Simulation summary

According to PET-OMAD-S (machine-learned potential), tetragonal HgTl2Te4 (I-4) has a volume of 35 Å³ per atom.

According to RPBE, monoclinic MgCd2SeTe2 (Cm) (uniaxial [010] strain of +3%) has a volume of 35 Å³ per atom.

According to GGA-PBEsol, Zr2InC MAX phase (+2% (0001) biaxial strain) has a volume of 18 Å³ per atom.

At the SevenNet-l3i5 (machine-learned potential) level, trigonal CdZnO2 (P3m1) (-0.5% (0001) biaxial strain) shows a volume of 15 Å³ per atom.

According to GGA-PBE, orthorhombic Sn2S3Se (Ima2) (-0.5% (001) biaxial strain) has a volume of 25 Å³ per atom.

According to PET-OMat-S (machine-learned potential), thortveitite-type Mg2As2O7 (uniaxial [100] strain of -1%) has a volume of 12 Å³ per atom. When unstrained Mg2As2O7 (C2/m) is measured, the volume is 11.77 Å³/atom (diffraction).

At the r²SCAN level, MgAu3 (Pm-3m) shows a volume of 17 Å³ per atom. Measurements on MgAu3 (Cmcm) find a volume of 16.92 Å³/atom (diffraction).

According to MACE-MPA-0 (machine-learned potential), tetragonal TaSbO5 (I4mm) has a volume of 19 Å³ per atom.

At the GGA-PBEsol level, tetragonal GeSi9 (I-4) shows a volume of 20 Å³ per atom.

At the GGA-PBE level, monoclinic Co2SbAsS2 (P21) (-1.6% (001) biaxial strain) shows a volume of 15 Å³ per atom.

At the PET-OMat-S (machine-learned potential) level, TlGaSSe (P4/mmm) shows a volume of 24 Å³ per atom.

According to PBE+D3, cubic LaAlO3 (Pm-3m) has a volume of 11 Å³ per atom. Measurements on it find a volume of 11.11 Å³/atom (diffraction).

According to GGA-PBEsol, hexagonal In2GaAlS6 (P-6m2) has a volume of 21 Å³ per atom.

According to LAK, tetragonal IrCuAl2 (P4/mmm) (under 4 GPa) has a volume of 13 Å³ per atom.

According to MACE-MPA-0 (machine-learned potential), tetragonal CaZnTi2O6 (P4/mmm) has a volume of 12 Å³ per atom.

At the r²SCAN+D3(BJ) level, monoclinic Pt3Se2Te4 (C2/m) (ordered, space group C2/m, 50% unlike pairs) shows a volume of 24 Å³ per atom.

At the MACE-MPA-0 (machine-learned potential) level, Mn3Fe3GaSi (R3m) (+1% uniaxial strain along [0001]) shows a volume of 12 Å³ per atom.

According to GFN1-xTB (tight binding), W3MoSe8 (Imm2) (-2.25% biaxial strain in the (010) plane) has a volume of 18 Å³ per atom.

At the PBE+U level, rhombohedral LiCr3Fe2O8 (R3m) shows a volume of 11 Å³ per atom.

According to GFN1-xTB (tight binding), tetragonal InAlP2 (P-4m2) (-1% (001) biaxial strain) has a volume of 24 Å³ per atom.

At the PBE+rVV10L level, trigonal YScInN3 (P3m1) shows a volume of 13 Å³ per atom.

At the GFN1-xTB (tight binding) level, orthorhombic Nb2WMoSe8 (Pmm2) (+1% (010) biaxial strain) shows a volume of 19 Å³ per atom.

According to PET-MAD-S 1.6+D3(BJ) (machine-learned potential), spinel Sn3N4 (Fd-3m) has a volume of 13 Å³ per atom.

According to vdW-DF-cx, monoclinic InGaNSb (Cm) has a volume of 21 Å³ per atom.